Calculated properties

Within r2SCAN, Eu1 Ge2 Ni2 in I4/mmm is found to have a shear modulus G of 44.1 GPa, a modulus of elasticity of 115 GPa, a Poisson's ratio of 0.30, a mass density of 8.17 g cm⁻³, a bulk modulus B of 95.2 GPa and a universal anisotropic index of 0.42.
Within r2SCAN, Au4 Ti1 Y1 in P4/mmm is found to have a shear modulus G of 40.0 GPa, a modulus of elasticity of 109 GPa, a Poisson's ratio of 0.36, a mass density of 13.6 g cm⁻³, a bulk modulus B of 130 GPa and a universal anisotropic index of 2.8.
Within r2SCAN, Ce2Ni5C3 in P4/mbm is found to have a shear modulus G of 54.6 GPa, a modulus of elasticity of 146 GPa, a Poisson's ratio of 0.34, a mass density of 7.57 g cm⁻³, a bulk modulus B of 146 GPa and a universal anisotropic index of 0.97.
Within r2SCAN, Co1 Ni3 in Pmmm is found to have a shear modulus G of 104 GPa, a modulus of elasticity of 269 GPa, a Poisson's ratio of 0.30, a mass density of 9.24 g cm⁻³, a bulk modulus B of 222 GPa and a universal anisotropic index of 1.4.
Within r2SCAN, BiMg2HfO6 in R3 is found to have a shear modulus G of 77.8 GPa, a modulus of elasticity of 197 GPa, a Poisson's ratio of 0.27, a mass density of 7.39 g cm⁻³, a bulk modulus B of 138 GPa and a universal anisotropic index of 0.08.
Ti3ZnN in Pm-3m was studied in r2SCAN, where its shear modulus G equals 99.9 GPa, its modulus of elasticity equals 251 GPa, its Poisson's ratio equals 0.26, its mass density equals 5.43 g cm⁻³, its bulk modulus B equals 174 GPa and its universal anisotropic index equals 0.11.
Within r2SCAN, C3 K1 N3 O4 in C2/m is found to have a shear modulus G of 8.6 GPa, a modulus of elasticity of 22.9 GPa, a Poisson's ratio of 0.33, a mass density of 2.17 g cm⁻³, a bulk modulus B of 15.1 GPa and a universal anisotropic index of 6.4.
NZP-type CsHf$_{2}$(PO$_{4}$)$_{3}$ was studied in r2SCAN, where its shear modulus G equals 57.8 GPa, its modulus of elasticity equals 149 GPa, its Poisson's ratio equals 0.29, its mass density equals 4.86 g cm⁻³, its bulk modulus B equals 114 GPa and its universal anisotropic index equals 1.1. Measurements on it find a density of 4.87 g/cm³ (single crystal, directly measured density).
Within r2SCAN+U, O3 Ti1 Y1 in Cc is found to have a shear modulus G of 72.5 GPa, a modulus of elasticity of 186 GPa, a Poisson's ratio of 0.29, a mass density of 4.81 g cm⁻³, a bulk modulus B of 141 GPa and a universal anisotropic index of 0.38. When O3 Ti1 Y1 (orthorhombic perovskite (GdFeO3 type), Pnma) is measured, the bulk modulus is 163 GPa (295 K, synchrotron powder XRD in diamond-anvil cell).
Ca1 Si4 Y1 in I$\bar{4}$m2 was studied in r2SCAN, where its shear modulus G equals 40.8 GPa, its modulus of elasticity equals 104 GPa, its Poisson's ratio equals 0.28, its mass density equals 3.34 g cm⁻³, its bulk modulus B equals 73.3 GPa and its universal anisotropic index equals 0.59.
Ca1 Ge1 O5 Si1 in C2/c was studied in r2SCAN, where its shear modulus G equals 68.4 GPa, its modulus of elasticity equals 179 GPa, its Poisson's ratio equals 0.31, its mass density equals 4.24 g cm⁻³, its bulk modulus B equals 151 GPa and its universal anisotropic index equals 3.7.
Al5 Ir1 La1 Rh1 in Imm2 was studied in r2SCAN, where its shear modulus G equals 48.0 GPa, its modulus of elasticity equals 124 GPa, its Poisson's ratio equals 0.29, its mass density equals 6.42 g cm⁻³, its bulk modulus B equals 96.7 GPa and its universal anisotropic index equals 0.30.
Ba1 Bi4 Mg5 in P$\bar{3}$m1 was studied in r2SCAN+rVV10, where its shear modulus G equals 18.4 GPa, its modulus of elasticity equals 47.8 GPa, its Poisson's ratio equals 0.30, its mass density equals 5.93 g cm⁻³, its bulk modulus B equals 39.3 GPa and its universal anisotropic index equals 0.30.
Within r2SCAN+rVV10, Au1 La1 S2 in P2$_{1}$/m is found to have a shear modulus G of 15.5 GPa, a modulus of elasticity of 40.8 GPa, a Poisson's ratio of 0.32, a mass density of 6.01 g cm⁻³, a bulk modulus B of 30.2 GPa and a universal anisotropic index of 3.1.
F7 O5 V4 in P1 was studied in r2SCAN+U, where its shear modulus G equals 45.6 GPa, its modulus of elasticity equals 92.9 GPa, its Poisson's ratio equals 0.02, its mass density equals 3.50 g cm⁻³, its bulk modulus B equals 26.1 GPa and its universal anisotropic index equals 1.9.
Within r2SCAN, SrSnGe in P3m1 is found to have a shear modulus G of 26.9 GPa, a modulus of elasticity of 67.1 GPa, a Poisson's ratio of 0.25, a mass density of 5.27 g cm⁻³, a bulk modulus B of 42.9 GPa and a universal anisotropic index of 1.2.
Ca1 Co2 P2 in I4/mmm was studied in r2SCAN, where its shear modulus G equals 87.1 GPa, its modulus of elasticity equals 202 GPa, its Poisson's ratio equals 0.16, its mass density equals 5.20 g cm⁻³, its bulk modulus B equals 93.3 GPa and its universal anisotropic index equals 0.72.
Within r2SCAN, Mg3 N6 Nb1 Zr2 in C2/m is found to have a shear modulus G of 142 GPa, a modulus of elasticity of 345 GPa, a Poisson's ratio of 0.21, a mass density of 5.39 g cm⁻³, a bulk modulus B of 199 GPa and a universal anisotropic index of 0.39.
Within r2SCAN, Co4 Fe1 Ga3 in R$\bar{3}$m is found to have a shear modulus G of 76.1 GPa, a modulus of elasticity of 200 GPa, a Poisson's ratio of 0.31, a mass density of 8.92 g cm⁻³, a bulk modulus B of 177 GPa and a universal anisotropic index of 2.1.
Ge1 Mg2 Pt1 in P6$_{3}$/mmc was studied in r2SCAN, where its shear modulus G equals 55.4 GPa, its modulus of elasticity equals 140 GPa, its Poisson's ratio equals 0.27, its mass density equals 7.46 g cm⁻³, its bulk modulus B equals 96.8 GPa and its universal anisotropic index equals 0.35.
Ga5 Pd1 Y1 in P4/mmm was studied in r2SCAN, where its shear modulus G equals 41.5 GPa, its modulus of elasticity equals 107 GPa, its Poisson's ratio equals 0.29, its mass density equals 7.02 g cm⁻³, its bulk modulus B equals 86.1 GPa and its universal anisotropic index equals 0.28.
Ba2 Hg1 Sb2 in Cmc2$_{1}$ was studied in r2SCAN+rVV10, where its shear modulus G equals 17.1 GPa, its modulus of elasticity equals 43.8 GPa, its Poisson's ratio equals 0.28, its mass density equals 6.38 g cm⁻³, its bulk modulus B equals 31.4 GPa and its universal anisotropic index equals 1.0.
Within r2SCAN+rVV10, Ag2TeSe2 in C2/m is found to have a shear modulus G of 10.4 GPa, a modulus of elasticity of 29.6 GPa, a Poisson's ratio of 0.42, a mass density of 6.95 g cm⁻³, a bulk modulus B of 58.4 GPa and a universal anisotropic index of 8.7.
Within r2SCAN, Fe4 P12 U1 in Im$\bar{3}$ is found to have a shear modulus G of 132 GPa, a modulus of elasticity of 314 GPa, a Poisson's ratio of 0.19, a mass density of 5.95 g cm⁻³, a bulk modulus B of 171 GPa and a universal anisotropic index of 0.00.